HSEsol gives SrPtCuZn in R3m (under uniaxial strain of +2.4% in the [1-100] direction) a calculated energy band gap of 0.00 eV.
HISS+SOC gives Ta3Ru4Cu in Pmmm (+1.5% uniaxial strain along [001]) a calculated energy band gap of 0.00 eV.
PBE0 gives NaTlInNbTe4 in I222 a calculated energy band gap of 2.20 eV.
GW (G₀W₀@HSE06) gives Cs2NaInH6 in Fm-3m (at 1.5 GPa) a calculated energy band gap of 3.51 eV.
PBEsol gives GeSi5 in Imm2 (at 2 GPa) a calculated energy band gap of 0.40 eV.
HSE06 predicts that ScGaAl2N4 in Pm has a calculated energy band gap of 4.34 eV.
DSH predicts that InGaP2 in P3m1 has a calculated energy band gap of 1.54 eV. As measured, InGaP2 (phase not stated) has a band gap of 1.8 eV.
HSE06 gives AgIn2AlF6 in Fm-3m a calculated energy band gap of 3.93 eV.
HSE06 predicts that YPdAs in P63mc has a calculated energy band gap of 0.00 eV.
AM05 gives K5H4F in R-3m (+1.2% shear strain between [0001] and [11-20]) a calculated energy band gap of 3.35 eV.
HSE06+D3(BJ) predicts that alpha-SnO has a calculated energy band gap of 0.00 eV. Experiment gives it a band gap of 0.7 eV.
MN12-SX predicts that MgZn7S4Se4 in P3m1 has a calculated energy band gap of 2.49 eV.
M05-2X gives SnHf2SiO8 in C2/m a calculated energy band gap of 7.32 eV.
HSE06 predicts that Y3O4I in P4/mmm has a calculated energy band gap of 2.96 eV.
HSE06 gives Al2PAs in P3m1 (under uniaxial strain of +1.5% in the [0001] direction) a calculated energy band gap of 2.36 eV.
PBEsol predicts that Co2AgAl in P3m1 (under uniaxial strain of +2% in the [1-100] direction) has a calculated energy band gap of 0.00 eV.
HSE06 predicts that Ba2Ag8ZnHg in P-6m2 has a calculated energy band gap of 0.00 eV.
HSE06 gives MgZnS2 in P-4m2 ((001) biaxial strain, ε_∥ = +2%, ε_⊥ = 0) a calculated energy band gap of 3.48 eV.
N12-SX gives CaAg2In in Fm-3m (at a pressure of 3 GPa) a calculated energy band gap of 0.00 eV.
GW (G₀W₀@r2SCAN) predicts that Ti2SnGeO8 in Cmmm (at the lattice parameters of Hf2SnGeO8) has a calculated energy band gap of 2.68 eV.
r2SCAN gives Sr3P2 in P-3m1 (remark: doubtful: it relaxed to a cell whose proportions differ from the given one's by over 8%) a calculated energy band gap of 1.57 eV.
PBEsol predicts that GaAs in P42/mnm ((001) biaxial strain, ε_∥ = +3.6%, ε_⊥ = 0) has a calculated energy band gap of 0.00 eV. As measured, unstrained GaAs (phase not stated) has a band gap of 1.4 eV (direct, absorption edge).
HSE06 predicts that In2Ga2P3Bi in Cmm2 has a calculated energy band gap of 0.25 eV.
r2SCAN gives CrMoSi4C6 in P3m1 a calculated energy band gap of 0.00 eV.